Calculated properties

When unstrained FeCo (wairauite, Pm-3m) is measured, the density is 8.23 g/cm³ (calculated from X-ray cell). When unstrained FeCo (CsCl type (B2), Pm-3m) is measured, a = 2.855 Å. Calculations on FeCo in No. 221 (under uniaxial strain of +2% in the [111] direction) with DFT (PBEsol) yield an a of 2.808 Å, a density of 8.613 g/cm^3, an average nearest-neighbor distance of 2.418 Å, a d_min(Co–first shell) of 2.418 Å, a first-shell Co bond distance (max.) of 2.471 Å and a mean transverse strain ε_trans of -0.440 %.
Measurements on Si3N4 (P31c) find a highest zone-centre phonon of 1034 cm⁻¹ (powder, Raman spectroscopy at room temperature). With DFT (PBEsol), we obtain for α-Si3N4 in No. 159 (remark: without LO-TO splitting) a maximum zone-center phonon frequency (no LO-TO splitting) of 1013 cm^-1.
With DFT (PBE), we obtain for Pd2InSb in Pmma (-2% biaxial strain in the (010) plane) a mean atomic volume of 20.5 Å³ per atom.
Calculations on WTi3Si2V2 in Pm with MACE-MPA-0 (machine-learned potential) (remark: doubtful) yield a ΔE_f of -0.20 eV atom⁻¹.
Calculations on Ge7C in No. 38 with GFN1-xTB (tight binding) yield a mean atomic volume of 21.5 Å³ per atom.
Calculations on Bi2SrBa3O9 in No. 164 with DFT (PBEsol) yield a mean atomic volume of 16.5 Å³ per atom.
With PET-OMAD-S (machine-learned potential), we obtain for InMo3Te3 in No. 176 (ε_biax = -1.5% in the (0001) plane) an elastic strain energy of 1.557 meV per atom and a mean in-plane stress (negative in compression) of -0.781 GPa.
With PET-OMAD-S (machine-learned potential), we obtain for ordered W0.375Mo0.625 in No. 5 (ε_biax = +1.2% in the (001) plane) a mean atomic volume of 15.7 Å³ per atom.
With r2SCAN meta-GGA, we obtain for ordered Hf0.25Ti0.75Si in No. 47 a first-shell Hf bond distance (max.) of 2.897 Å.
Calculations on ZnYPO in No. 166 (ε_biax = -0.8% in the (10-10) plane) with DFT (PBEsol) yield an ε_⊥ (normal to the (10-10) plane) of 0.547 %.
With PET-OMAD-S (machine-learned potential), we obtain for Zn4Mg3S2Se5 in No. 160 (+3.38% shear deformation between [1-100] and [0001]) an elastic strain energy of 1.410 meV per atom and a τ_shear of 0.586 GPa.
Calculations on a sheet of Sn3S4Se2 (-0.75% in-plane uniaxial strain perpendicular to the shortest lattice vector) with DFT (PBEsol) yield an ionization potential of 6.17 eV.